Calculated properties

1. Hf2ZrTiN2 (space group Amm2), (010) surface, 7.5 Å thin film: DFT (PBEsol) surface energy σ 2.50 J m⁻²
2. K2AuCoO4 (space group Amm2), (010) surface, 8.8 Å thin film: DFT (r2SCAN) max. atomic spin moment m_s 1.627 Bohr magnetons
3. Mg2Cd2AsSe2I (space group P1): hybrid DFT (HSE06) calculated density 4.382 g/cm3, average nearest-neighbor distance ⟨d_NN⟩ 2.600 Å, lattice constant a 6.188 Å, cell parameter along the b axis 6.221 Å, lattice constant c 7.604 Å, mean separation ⟨d⟩ between cadmium and its 3 closest neighbors 2.643 Å
4. rutile VO2 (space group P4_2/mnm), (110) surface, 12.8 Å thin film: r2SCAN+D3(BJ)-ATM E_vac − E_F 5.73 eV [measured: VO2 (P21/c): work function = 4.81 eV]
5. Ni6Ge2Si (space group P-62m), (10-10) surface, 16.7 Å thin film: DFT (PBEsol) surface energy σ 1.98 J m⁻²
6. TaNi2Al5 (space group I4/mmm), (100) surface, 7.9 Å film: PET-OMat-S (machine-learned potential) surface energy σ 1.73 J m⁻²
7. La2MnCo3As4 (space group P-4m2), Ge substituting for As (site 2 of 3), 1 in 16: MACE-MPA-0 (machine-learned potential) (remark: not the ground state) energy of substitution 0.51 eV
8. SrHOI (space group C2/m), Rb_Sr, substitution level 1/8: DFT (PBEsol) (remark: doubtful) net spin magnetic moment per cell 0.286 Bohr magnetons, max. atomic spin moment m_s 0.074 Bohr magnetons
9. Mg2AuIn (space group P4/mmm), Ca substituting for Mg, 1 in 16: r2SCAN+SOC energy of substitution -0.48 eV
10. WSnS2Se2 (space group P-6m2), In_Sn, substitution level 1/4: HISS density of states within about 0.4 eV of the Fermi energy 0.145 states/eV per atom
11. β-KSiH3 (space group Pnma): hybrid DFT (HSE06) lattice constant a 8.838 Å, cell parameter along the b axis 5.411 Å, lattice constant c 6.860 Å [measured: a = 8.8, b = 5.416, c = 6.823 Å (diffraction, on the paper's own axes)]
12. SnPt3S5Te3 (space group P1): r2SCAN+D3(BJ) density of states within about 0.4 eV of the Fermi energy 0.199 states/eV per atom
13. MoNCl3 (space group P-1), ultrathin sheet, 1L: r2SCAN+rVV10 electron affinity χ 6.04 eV
14. Heusler TiFe2Ga, V_Ga^{0}, 32-atom cell, μ_i = μ_i(pure element): r2SCAN+rVV10 (remark: doubtful) defect formation enthalpy ΔH_f 2.33 eV
15. carbon nitride imide (HC2N3): HSE12s calculated lowest direct band-gap energy E_dir 6.758 eV
16. LaYIn6 (space group P-6m2): LAK density of states within about 0.4 eV of the Fermi energy 0.353 states/eV per atom
17. CaLa2YIn8 (space group R3m): BLYP density of states within about 0.4 eV of the Fermi energy 0.631 states/eV per atom
18. Ga3AlN2As2 (space group Pm), Li_i^{0}, 32 atoms per supercell: DFT (r2SCAN) (remark: doubtful: a reported test of magnetic order or of stability may not show what is said of it) max. displacement of host atoms 1.613 Å
19. Ti5Nb3C4 (space group Cm), neutral Ti vacancy (site 1 of 4), 24-atom cell, from the pure elements: DFT (PBEsol) defect formation enthalpy ΔH_f 4.72 eV
20. MgPtAgGa (space group F-43m), Cd_Mg, substitution level 1/8: DFT (r2SCAN) lattice constant a 6.341 Å, mean dopant–neighbour distance over the 8 closest atoms 2.789 Å, relative variation of the volume per atom 0.732 %
21. Ba2Au4Ga3Sb (space group P-4m2), As_Sb, substitution level 1/4: hybrid DFT (HSE06) density of states within about 0.4 eV of the Fermi energy 0.416 states/eV per atom
22. In2PAs (space group Cm), Si_In (site 1 of 8), substitution level 1/16: hybrid DFT (HSE06) calculated largest E_g near the Fermi energy 0.709 eV, calculated E_gap (HOMO-LUMO) 0.000 eV
23. Y2RhSn (space group P2_1/m): DFT (r2SCAN) shortest nearest-neighbor distance 2.786 Å
24. CoPdAs6 (space group C2/m), P_As (site 3 of 4), substitution level 1/24: hybrid DFT (HSE06) density of states within about 0.4 eV of the Fermi energy 0.293 states/eV per atom
25. Ti2W (space group I4/mmm), B_i^{0}, 27 atoms per supercell: DFT (r2SCAN) max. displacement of host atoms 0.463 Å
26. MgZnIn (space group P-6m2), (11-20) surface, 13.9 Å thin film: rVV10 density of states within about 0.2 eV of the Fermi energy 0.410 states/eV per atom
27. Pt3Ni, (100) thin film, thickness of about 8 Å, with substitution of the outermost Ni by Co: hybrid DFT (HSE06) density of states within about 0.2 eV of the Fermi energy 0.448 states/eV per atom, spin polarisation near the Fermi level -24.28 %, max. atomic spin moment m_s 2.523 Bohr magnetons
28. Co2Si3 (space group P-3m1): DFT (r2SCAN) density of states within about 0.2 eV of the Fermi energy 0.299 states/eV per atom
29. Sc3Au2Ga4 (space group C2/m), Si_Ga (next to 1 Au and 2 Ga), substitution level 1/16: DFT (r2SCAN) lattice constant a 10.03 Å, cell parameter along the b axis 4.397 Å, lattice constant c 8.136 Å, mean dopant–neighbour distance over the 3 closest atoms 2.513 Å, relative variation of the volume per atom -0.248 %
30. FeIr3Ga2 (space group P4/mmm), (101) surface, 11.4 Å thin film: PBEsol+DMFT largest screened d-shell local moment in the paramagnetic phase 2.824 Bohr magnetons, maximum equal-time d-shell moment 2.989 Bohr magnetons
31. RuPtNi2Al2 (space group P4mm), (110) surface, 9.9 Å thin film: DFT (PBEsol) surface energy σ 2.11 J m⁻²
32. Mg2Pb3S4Se (space group R-3m): PET-MAD-S 1.6 (machine-learned potential) formation energy from the elements -1.04 eV/atom